DFT results

We ran r²SCAN+DMFT at 600 K with a fixed double counting, paramagnetic on CaFe3Sn4 (Fmmm) (double counting: fixed, bands: r2scan, kelvin: 600) and found that its paramagnet's gap by DMFT is 0.0 eV, its paramagnet's largest lasting local moment along one axis by DMFT is 1.76 μB and its largest instantaneous local moment along one axis by DMFT is 2.32 μB.

When marcasite cobalt disulphide (double counting: fixed, bands: r2scan, kelvin: 600) is calculated with r²SCAN+DMFT at 600 K with a fixed double counting, paramagnetic, the paramagnet's gap by DMFT is 0.0 eV, the paramagnet's largest lasting local moment along one axis by DMFT is 0.76 μB and the largest instantaneous local moment along one axis by DMFT is 1.47 μB. In experiments on CoS2 (Pa-3), the band gap is 0 eV (a metal, no gap).

When Fe3CoNi4B4 (#39) (double counting: fixed, bands: r2scan, kelvin: 600) is calculated with r²SCAN+DMFT at 600 K with a fixed double counting, paramagnetic, the paramagnet's gap by DMFT is 0.0 eV, the paramagnet's largest lasting local moment along one axis by DMFT is 1.19 μB and the largest instantaneous local moment along one axis by DMFT is 2.04 μB.

When C15 TiFe2 is calculated with PBEsol+DMFT at 600 K with a fixed double counting, paramagnetic, the paramagnet's gap by DMFT is 0.0 eV, the mass enhancement by DMFT is 1.95, the electronic heat capacity coefficient γ by DMFT, per formula unit is 30.3 mJ/(mol K²), the largest instantaneous local moment along one axis by DMFT is 1.98 μB and the paramagnet's largest lasting local moment along one axis by DMFT is 0.82 μB.